[PBE] Sr2PbMnO6 (space group P-3m1) (remark: not the ground state): magnetic moment = 0.30 μB/atom
[r2SCAN] fcc cobalt metal: magnetic moment = 1.82 μB/atom; vs lab value: saturation moment per atom 1.8 μB (fcc)
[PBE] orthorhombic MgFeAu (space group Amm2), at 5 GPa: magnetic moment = 0.83 μB/atom
[BLYP] FePtPdNi (space group Pmmm), -3.6% biaxial strain in the (010) plane, other dimensions held: magnetic moment = 1.12 μB/atom
[PBEsol] tetragonal Mn3Fe3GaGe (space group P4mm), +1.5% biaxial strain in the (001) plane: magnetic moment = 1.51 μB/atom
[r2SCAN] NbMn (space group Cmmm): magnetic moment = 1.01 μB/atom
[PBEsol] TiVO4 (space group Pc), +1.12% shear strain between [001] and [010]: magnetic moment = 0.17 μB/atom
[r2SCAN] monoclinic Na3Fe3TiO8 (space group P2/m): magnetic moment = 0.33 μB/atom
[PBEsol] LaMn2Si2 (space group I4/mmm), +3% biaxial strain in the (001) plane, other dimensions held: magnetic moment = 0.71 μB/atom; vs lab value: LaMn2Si2 (I4/mmm): net moment 0.688 μB/atom (give or take 0.08, the ferromagnetic component of a canted order, at 3 K, by neutron diffraction, on a powder)
[LDA] monoclinic IrCo3Si4 (space group Pm): magnetic moment = 0.01 μB/atom
[PBE] rhombohedral Ba2CuB2O6 (space group R-3m), at 12 GPa: magnetic moment = 0.09 μB/atom
[r2SCAN] tetragonal La2FeAlO6 (space group P4/mmm): magnetic moment = 0.50 μB/atom
[HSE06] spinel MnIn2O4, -1.5% biaxial strain in the (001) plane: magnetic moment = 0.00 μB/atom
[PBE] orthorhombic CoPtPdMn (space group Pmmm), -1.6% uniaxial strain along [010]: magnetic moment = 0.00 μB/atom
[PBE] monoclinic FeCo2NiB4 (space group Pm), -4.5% biaxial strain in the (100) plane, other dimensions held: magnetic moment = 0.01 μB/atom
[PBE] Ba2AsVO6 (space group P4/mmm): magnetic moment = 0.02 μB/atom